antifluorite K2O [Fm-3m] | PBE0 | calculated widest gap near the Fermi level 3.866 eV | calculated gap between filled and empty levels 3.866 eV
ordered Ba<sub>0.5</sub>Sr<sub>0.5</sub>NbO<sub>3</sub> [P4/mmm, #123], neutral vacancy on the oxygen sublattice (4-fold site), supercell size: 30 atoms, reference: pure elements | PBEsol (remark: doubtful: it includes the strain energy of another functional's geometry) | formation energy 6.48 eV
Al2O3 [R-3], (11-20) surface, 7.2 Å film | PBEsol | calculated band gap 3.52 eV [experiment: bulk Al2O3 (R-3c): band gap 9.0 eV]
TaNb3V2C6 [C2/m] | PBEsol | calculated band gap 0.00 eV
ordered Hf<sub>0.6</sub>Zr<sub>0.4</sub>N [R-3m, #166], neutral vacancy on the hafnium sublattice (site 1 of 2), 40 atoms per supercell | PBEsol | density of states within about 0.4 eV of the Fermi level 0.280 states/eV per atom
B20 MnGe(0 0 1) slab, film 7.0 angstroms in thickness | PBEsol | spin polarisation near the Fermi level 1.02 % | largest spin moment on one atom 2.858 μB
Na<sub>2</sub>HCl, film with its surfaces parallel to the (11-20) planes, t<sub>film</sub> ≈ 7 Å, surface ∥ parent {110}_cubic, outermost Cl → I | HSEsol | electron affinity 1.77 eV
TiTaC<sub>2</sub>(11-20) slab [R-3m, #166], film 7.7 angstroms in thickness | PBEsol | surface energy 3.82 J/m²
TiSi [Cmmm, #65] | r2SCAN | calculated band gap 0.00 eV [experiment: TiSi (Pnma): band gap 0 eV (metallic, no gap)]
ordered W<sub>0.5</sub>Mo<sub>0.5</sub>O<sub>3</sub> [Pm, #6], two-dimensional structure, 1 monolayer | rVV10 | cleavage energy 0.45 J/m²
InSb [Pa-3, #205] | PBEsol | volume 31.2 Å³ per atom [experiment: InSb (F-43m): volume 34.12 Å³/atom (diffraction)]
Pt2Ga3 [P-3m1], (0001) surface, 10.4 Å film | MACE-MPA-0 (machine-learned potential) | surface energy 0.92 J/m²
In<sub>2</sub>Ga<sub>2</sub>Al<sub>3</sub>P<sub>7</sub> [I-4m2, #119], neutral aluminum antisite on the gallium site, supercell size: 28 atoms, reference: pure elements | PET-MAD-S 1.6 (machine-learned potential) | formation energy -0.43 eV
Ga<sub>2</sub>AlSbAs<sub>2</sub> [Cm, #8] | r2SCAN (remark: doubtful: it includes the strain energy of another functional's geometry) | energy of mixing from Ga2AlSb3 and Ga2AlAs3 in the Cm structure 21.50 meV/atom
Cu, substitutional niobium dopant, sublattice concentration 1/27 | PBEsol | density of states within about 0.4 eV of the Fermi level 0.444 states/eV per atom
Li<sub>2</sub>AgAl [F-43m, #216], neutral vacancy on the lithium sublattice (next to 4 Ag and 4 Li), 32 atoms per supercell | r2SCAN | density of states within about 0.4 eV of the Fermi level 0.317 states/eV per atom
alpha-Zr [P63/mmc], (11-20) surface, 6.5 Å film | PBE | surface energy 1.66 J/m² [experiment: Zr (α (hcp), P63/mmc): mean surface energy 1.9 J/m²]
Fe<sub>3</sub>Sn [Fm-3m, #225] | MACE-MPA-0 (machine-learned potential) | shear modulus (Hill average) 50.45 GPa | Young's modulus (Hill average) 137.0 GPa | elastic constant C11 191.0 GPa | elastic constant C12 146.0 GPa | elastic constant C44 85.91 GPa | Poisson's ratio (Hill average) 0.358
monoclinic NaOH, neutral vacancy on the hydrogen sublattice, 24 atoms per supercell | HSE06 (remark: doubtful) | calculated widest gap near the Fermi level 2.759 eV
IrSbTe [Pca21], (100) surface, 9.6 Å film | revPBE (remark: doubtful: it includes the strain energy of another functional's geometry) | surface energy 0.90 J/m²
ordered AlP<sub>0.5</sub>Sb<sub>0.5</sub> [P-4m2, #115], silicon at the antimony position, sublattice concentration 1/8 | rVV10 | calculated widest gap near the Fermi level 0.529 eV | calculated gap between filled and empty levels 0.000 eV
Ti<sub>2</sub>Nb<sub>2</sub>CN<sub>3</sub> [I4/mmm, #139], oxygen at the nitrogen position (next to 2 Nb and 4 Ti), sublattice concentration 1/12 | LDA | density of states within about 0.4 eV of the Fermi level 0.427 states/eV per atom
ordered Zr<sub>2</sub>Ga<sub>0.5</sub>Al<sub>0.5</sub>C [P-6m2, #187], neutral vacancy on the zirconium sublattice (site 2 of 2), 32 atoms per supercell | PBE | mean outward shift of the defect site's first shell of neighbours 0.140 Å | largest shift of a host atom 0.189 Å
Ag<sub>2</sub>F(11-20) slab [P-3m1, #164], film 5.8 angstroms in thickness | LDA | density of states within about 0.2 eV of the Fermi level 0.167 states/eV per atom
NbW<sub>3</sub>Se<sub>8</sub> [P-6m2, #187] | GFN1-xTB (tight binding) | density of states within about 0.4 eV of the Fermi level 0.320 states/eV per atom
ordered MoS<sub>0.5</sub>Se<sub>1.5</sub> [P-3m1, #164], neutral sulfur antisite on the molybdenum site (next to 3 S and 3 Se), 36 atoms per supercell | PBE+D3(BJ) (remark: doubtful) | net spin moment of the cell 0.124 μB | largest spin moment on one atom 0.020 μB
wurtzite CdTe(10-10) slab [P6<sub>3</sub>mc, #186], film 8.1 angstroms in thickness | AM05 (remark: doubtful: it includes the strain energy of another functional's geometry) | surface energy 0.20 J/m²
ordered SnSi<sub>1.5</sub>Ge<sub>0.5</sub>C<sub>2</sub> [Cm, #8], neutral vacancy on the carbon sublattice (site 2 of 4), supercell size: 30 atoms, reference: pure elements | LDA (remark: doubtful: it includes the strain energy of another functional's geometry) | formation energy 0.98 eV
InN, film with its surfaces parallel to the (110) planes, ~11 Å thick | MS2 | ionization potential 5.30 eV
ZnSe | Stillinger-Weber (force field) | volume 22.8 Å³ per atom [experiment: volume 22.76 Å³/atom (diffraction)]
MgPb<sub>3</sub>I<sub>8</sub> [P2/m, #10], two-dimensional structure, 1 monolayer | PBE+D3(BJ) | electron affinity 3.51 eV
Pb2ZrTiO6 [Pmm2], neutral Ti-on-Pb antisite, 30-atom cell | PBEsol | mean outward shift of the defect site's first shell of neighbours -0.081 Å | largest shift of a host atom 0.747 Å